DFT results

PBEsol predicts that Co5Pd4 in I4/mmm has a net magnetization of 1.14 μ_B/atom. PBEsol gives Sc2MnNi3 in Cmmm (+0.8% uniaxial strain parallel to [001]) a net magnetization of 0.66 μ_B/atom. PBEsol gives FeRh4ZnPb2 in P4/mmm a net magnetization of 0.49 μ_B/atom. HSE06 gives BaPrAlO4 in Fmm2 a net magnetization of 0.29 μ_B/atom. PBEsol predicts that Ti3Cr2C2N3 in I4mm (at 4 GPa) has a net magnetization of 0.28 μ_B/atom. PBEsol gives RuFe3Ga4 in P4/mmm a net magnetization of 0.29 μ_B/atom. PBEsol gives LaFeSnN in P4/nmm (FM ordering) a net magnetization of 0.52 μ_B/atom. PBEsol predicts that Pr2Zr2O5S2 in I4/mmm (at 2.5 GPa) has a net magnetization of 0.36 μ_B/atom. HSE06 gives SrIr2O6 in P-31m a net magnetization of 0.44 μ_B/atom. HSE06 predicts that NdSiO in C2/m (remark: not the ground state) has a net magnetization of 0.00 μ_B/atom. LDA predicts that FeW3 in Fm-3m has a net magnetization of 0.45 μ_B/atom. r2SCAN gives C20H14MnS10 in P-1 a net magnetization of 0.07 μ_B/atom. HISS predicts that CrPt4Ni3 in I4/mmm has a net magnetization of 0.95 μ_B/atom. r2SCAN gives Ti3Co3RuAl in C222_1 a net magnetization of 0.25 μ_B/atom. WC gives FeCo2Ni9 in P4/mmm (external pressure of 4 GPa) a net magnetization of 0.97 μ_B/atom. r2SCAN+rVV10 predicts that Mg2Pt9Ir in P4/mmm (remark: doubtful) has a net magnetization of 0.16 μ_B/atom. PBEsol predicts that MnCo2Fe8 in C2/m has a net magnetization of 2.08 μ_B/atom. MS-PBEl predicts that Fe5RhPt2 in I4/mmm has a net magnetization of 1.96 μ_B/atom. PBEsol+SOC gives URh2Ge2 in I4/mmm a net magnetization of 0.00 μ_B/atom. HSE06 gives MgMnSi in P4/nmm a net magnetization of 1.08 μ_B/atom. WC predicts that β-Co (-2% uniaxial strain parallel to [001]) has a net magnetization of 1.62 μ_B/atom. Experiment gives unstrained Co (fcc, Fm-3m) a saturation moment per atom of 1.7 μB (bulk phase value). rVV10+U gives NiMoO4 in Cmcm (↑↓↑↓ spin order) a net magnetization of 0.00 μ_B/atom. BLYP gives BaFeNiP2 in F222 a net magnetization of 0.00 μ_B/atom. HSE03 gives Y5CoHg4 in P4/mmm (external pressure of 0.5 GPa) a net magnetization of 0.07 μ_B/atom. BEEF-vdW predicts that CoPt3 in Pm-3m has a net magnetization of 0.77 μ_B/atom. Experiment gives it a saturation moment per atom of 0.7 μB. vdW-DF-cx gives Mn3FeNi2 in P4/mmm a net magnetization of 1.94 μ_B/atom. r2SCAN gives KLuFeCl6 in P312 a net magnetization of 0.44 μ_B/atom. r2SCAN predicts that IrNi5 in P-62m (external pressure of 8 GPa) has a net magnetization of 0.76 μ_B/atom. PBEsol+SOC gives MoCo3 in P-6m2 a net magnetization of 0.94 μ_B/atom. PBEsol gives Co3Pt8 in C2/m (in the Co3Ni8 lattice) (remark: doubtful) a net magnetization of 0.47 μ_B/atom. HSE06 predicts that Sr2MnBr6 in R-3 (in the Ca2MnBr6 lattice) has a net magnetization of 0.56 μ_B/atom. LDA predicts that 1T-CrTe2 has a net magnetization of 0.78 μ_B/atom. Experiment gives it a saturation moment per atom of 0.5667 μB.